DFT results

inverse trirutile V2WO6 was studied in r²SCAN+U+rVV10, where its largest atomic moment equals 1.50 μB, its magnetisation equals 0.00 T and its lead of parallel spins over the best other order equals -20 meV per magnetic atom. Experiment gives it an ordered moment of 0.9 μB (for V, neutron powder diffraction).
ZnGaSnAs3 (P222_1, no. 17) was studied in r²SCAN+rVV10, where its lattice thermal conductivity in its best direction at 300 K by the Boltzmann equation in r2SCAN equals 17.95 W/(m K).
LiGa6Si (Cmc2_1, no. 36) was studied in r²SCAN+rVV10, where its shear modulus equals 39 GPa and its Young's modulus equals 96 GPa.
Ca9Sn3Si4O16I8 (P1, no. 1) was studied in HSE06 hybrid DFT, where its calculated band gap with spin-orbit coupling equals 3.59 eV.
RbLi2ErBr4Cl2 (C2, no. 5) was studied in r²SCAN+rVV10, where its density equals 3.52 g/cm³ and its energy above competing phases equals 22 meV/atom.
Within r²SCAN+rVV10, a Rb2Na2Sn2Sb2BrCl(10-14) slab (P-3m1, no. 164) is found to have an ionization energy of 3.60 eV.
Within HSE06 hybrid DFT, Zn2AuInTe4 (I-4, no. 82) is found to have a calculated least direct gap of 0.96 eV.
Within r2SCAN meta-GGA, SnBiAsTe (R3m, no. 160) is found to have a volume of 30.5 Å³ per atom.
Within r2SCAN meta-GGA, Rb2WO2F4 (Ama2, no. 40) is found to have a density of 5.08 g/cm³, an energy above competing phases of -67 meV/atom and a cohesive energy of 4.96 eV/atom.
Within r²SCAN+rVV10, Pt4Hf3S14 (R-3) is found to have a magnetic moment of 0.00 μB per atom.
Ca2N (R-3m, no. 166) was studied in optB86b-vdW, where its density equals 2.24 g/cm³, its energy above competing phases equals -75 meV/atom and its states at Fermi level equals 0.31 per eV per atom.
Within r²SCAN, harmonic, PdPtBe4 (Pmn2_1, no. 31) (element: Be) is found to have a lowest optical phonon at Γ (negative if imaginary) by r2SCAN of 86 cm⁻¹, a highest phonon at Γ without the LO shift by r2SCAN of 571 cm⁻¹, a lowest phonon among the waves that double the cell (negative if imaginary) by r2SCAN of 61 cm⁻¹, a most imaginary phonon (negative, or 0 if there is none) by r2SCAN of 0 cm⁻¹, a top of the phonon spectrum by r2SCAN of 594 cm⁻¹ and a mean phonon frequency by r2SCAN of 333 cm⁻¹.
K8Pd6Se13 (R-3m, no. 166) was studied in r2SCAN meta-GGA, where its density equals 4.41 g/cm³, its energy above competing phases equals 62 meV/atom and its cohesive energy equals 3.20 eV/atom.
Within r2SCAN meta-GGA, Ta4ZnGaC (F-43m) is found to have a magnetic moment of 0.00 μB per atom.
Within strained cells' levels (r²SCAN, without spin-orbit coupling), CsGaP2 (P2_1/c, no. 14) is found to have a holes' deformation potential of 1.6 eV.
Within r²SCAN+rVV10, Li2BeSnTe4 (Pc, no. 7) is found to have a density of 4.62 g/cm³, an energy above competing phases of 12 meV/atom and a cohesive energy of 3.19 eV/atom.
FeCo2Si6 (I4/mmm, no. 139) was studied in r2SCAN meta-GGA, where its largest atomic moment equals 0.97 μB, its magnetisation equals 0.00 T, its size of the spin polarisation at Fermi level equals 0.00 % and its lead of parallel spins over the best other order equals -28 meV per magnetic atom.
Li2BC (R3m, no. 160) (spin-orbit: if heavy) was studied in r2SCAN meta-GGA, where its logarithmic mean energy of the phonons that couple in r2SCAN, with any correction for spin-orbit coupling equals 50.7 meV and its product of λ and the phonons' mean square energy in r2SCAN, with any correction for spin-orbit coupling equals 1263 meV².
Within r2SCAN meta-GGA, Sc2MgB6 (Cmmm) is found to have a magnetic moment of 0.00 μB per atom.
Within HSE06 hybrid DFT, Cs2TlGaTe4 (C2, no. 5) is found to have a calculated least direct gap of 1.92 eV and a calculated band gap with spin-orbit coupling of 1.46 eV.
SrSiO3 (Pm-3m) was studied in r²SCAN0, of the electrons alone, at long wavelengths, where its birefringence equals 0.000 and its refractive index equals 1.855. In the lab, SrSiO3 (monoclinic) shows a refractive index of 1.599 (at 589 nm, smaller of two listed indices).
Within r2SCAN meta-GGA, the (10-10) surface of 6H-BaRuO3 (P63/mmc) is found to have a work function of 3.29 eV.
Within r2SCAN meta-GGA, Fe3Co9Si4 (Pm-3m, no. 221) is found to have a largest atomic moment of 3.02 μB, a magnetisation of 1.41 T, a size of the spin polarisation at Fermi level of 83 % and a lead of parallel spins over the best other order of 77 meV per magnetic atom.
PdO2 (P-3m1, no. 164) (carriers: electrons) was studied in full matrix elements in PBEsol, on HSE06's bands, where its electron mobility from full matrix elements equals 100 cm²/(V s).
Within HSE06 hybrid DFT, Si2CS2 (I-4m2, no. 119) is found to have a calculated band gap of 1.51 eV.
Be2HfO4 (C222, no. 21) was studied in r2SCAN meta-GGA, where its shear modulus equals 110 GPa and its Young's modulus equals 283 GPa.
Tl2Ta2SiBAsO12 (P2_12_12_1, no. 19) was studied in HSE06 hybrid DFT, where its calculated least direct gap equals 5.28 eV and its calculated band gap with spin-orbit coupling equals 5.12 eV.
wurtzite-derived CdGeN2 was studied in r2SCAN meta-GGA, where its magnetic moment equals 0.00 μB per atom.
a TlGeTe2(101) slab (P-42_1m, no. 113) was studied in r²SCAN+rVV10, where its ionization energy equals 4.90 eV.
RuCd2Sb (P4_2/mnm, no. 136) was studied in r2SCAN meta-GGA, where its bulk modulus equals 90 GPa.
Within HSE06 hybrid DFT, AgIn5Te8 (P-42m) is found to have a calculated band gap of 1.09 eV. Measurements on it find a band gap of 1.11 eV (optical).
Within r²SCAN+U, Ni2GeO4 (Fd-3m) (temperature: 300) is found to have a share of the heat-carrying phonons' scattering that is by four-phonon collisions at 300 K by the Boltzmann equation in r2SCAN+U of 2.7 %, a free path beyond which half of the heat is carried at 300 K by the Boltzmann equation in r2SCAN+U of 175.6 nm and a rise in the lattice thermal conductivity in r2SCAN+U at 300 K with one isotope of each element of 3.4 %.